Calculated properties

elpasolite CrKCs<sub>2</sub>F<sub>6</sub> / DD-r²SCANH / largest local magnetic moment (spin contribution) 2.898 μ_B
hexagonal manganese disulfide [#186] / rev-vdW-DF2 / elastic tensor component C<sub>13</sub> 22.33 GPa / elastic tensor component C<sub>33</sub> 27.65 GPa / elastic tensor component C<sub>44</sub> 10.52 GPa / largest local magnetic moment (spin contribution) 2.748 μ_B / magnetocrystalline anisotropy energy E<sub>MCA</sub> (positive favors an easy axis) -0.009 meV atom⁻¹ / uniaxial magnetocrystalline anisotropy constant K<sub>u</sub> (positive for easy axis) -0.085 MJ/m³ [measured: MnS2 (pyrite, Pa-3): ordered moment 5 μB (for Mn)]
monoclinic C<sub>7</sub>Cl<sub>5</sub>N [#7] / PET-MAD-S 1.6+D3(BJ) (machine-learned potential) / Hill shear modulus 3.92 GPa / Hill-averaged Young's modulus 10.28 GPa / VRH Poisson's ratio 0.312
Fe7Pt [P4/mmm] / PBEsol / magnetic moment 2.29 Bohr magnetons per atom
rutile TiO2 [P42/mnm] / GW (G0W0 from PBEsol) / theoretical energy band gap 3.25 eV [measured: band gap 3.02 eV (rutile, indirect)]
tetragonal Mn<sub>2</sub>YbGe<sub>2</sub> [#139] / r²SCAN+rVV10 (remark: not the ground state; 4f moments left out) / DOS within ~0.2 eV of E<sub>F</sub> 0.400 states/eV per atom / near-E<sub>F</sub> spin polarization 1.95 % / largest local magnetic moment (spin contribution) 3.834 μ_B [measured: ordered moment 3.03 μB (powder, for Mn, 10 K, neutron diffraction)]
orthorhombic MgSrBaS<sub>2</sub>I<sub>2</sub> [#63] / PET-OMat-S (machine-learned potential) / transverse elastic wave velocity in the polycrystal 1.916 km/s / Debye temperature derived from elastic moduli 201.0 K
hexagonal NiCoBa<sub>2</sub>Sb<sub>2</sub> [#187] / PBEsol+DMFT / largest lasting magnetic moment of any d shell in the paramagnetic regime 1.445 μ_B / largest equal-time local magnetic moment of any d shell 1.686 μ_B
monoclinic ordered Al<sub>0.5</sub>Ga<sub>0.5</sub>Se [#8] / PET-OMAD-S+D3(BJ) (machine-learned potential) / lowest optical-branch frequency at the BZ center (negative for an imaginary mode) 48.21 1/cm
orthorhombic BiAg<sub>2</sub>SrBaSb [#44] / SevenNet-0 (machine-learned potential) / formation energy from the elements -0.71 eV/atom
trigonal BiLa<sub>3</sub>Se<sub>2</sub> [#164], (0001) biaxial strain, ε = +1.5% / PBEsol / DOS within ~0.2 eV of E<sub>F</sub> 0.497 states/eV per atom / strain energy E<sub>s</sub> 3.414 meV atom⁻¹ / average in-plane stress (tensile positive) 1.230 GPa
tetragonal Ga<sub>6</sub>AuSr [#123] / rSCAN / DOS within ~0.2 eV of E<sub>F</sub> 0.262 states/eV per atom